{"formula": "1:2 ordered perovskite Ba₃MgTa₂O₉", "xc": "PBE+D3", "volume [Å³ per atom]": 14, "measured": "volume 13.65 Å³/atom (diffraction)"}
{"formula": "AlBr₃", "sg": "P2₁/c", "xc": "vdW-DF2", "volume [Å³ per atom]": 35, "measured": "volume 34.16 Å³/atom (293 K, diffraction)"}
{"formula": "USi3", "sg": "Pm-3m", "xc": "PBE0", "volume [Å³ per atom]": 16, "measured": "volume 16.44 Å³/atom (diffraction)"}
{"formula": "hcp Tm", "xc": "B3LYP", "volume [Å³ per atom]": 31, "measured": "volume 30.27 Å³/atom (diffraction)"}
{"formula": "RbSb", "sg": "P212121", "xc": "DFT (PBEsol)", "volume [Å³ per atom]": 42, "measured": "volume 42.17 Å³/atom (diffraction)"}
{"formula": "LaCoGe3", "sg": "I4mm", "xc": "vdW-DF2", "volume [Å³ per atom]": 21, "measured": "volume 18.67 Å³/atom (diffraction)"}
{"formula": "tetragonal TbPO₄", "xc": "HSE06+D3", "volume [Å³ per atom]": 12, "measured": "volume 12.13 Å³/atom (diffraction)"}
{"formula": "NiAs-type PtSn", "sg": "P63/mmc", "xc": "vdW-DF-cx", "volume [Å³ per atom]": 20, "measured": "volume 19.91 Å³/atom (diffraction)"}
{"formula": "Heusler Ni₂TiAl", "xc": "rev-vdW-DF2", "volume [Å³ per atom]": 13}
{"formula": "YbTe", "sg": "Fm-3m", "xc": "revPBE", "volume [Å³ per atom]": 33, "measured": "volume 32.31 Å³/atom (diffraction)"}
{"formula": "zabuyelite (Li₂CO₃)", "xc": "PET-OMat (a learned potential that was trained on PBE), at its own relaxed structure and not DFT's", "volume [Å³ per atom]": 10, "measured": "volume 9.74 Å³/atom (diffraction)"}
{"formula": "CeIr₂", "sg": "Fd-3m", "xc": "MACE-MPA-0 (a learned potential that was trained on PBE), at its own relaxed structure and not DFT's", "volume [Å³ per atom]": 19}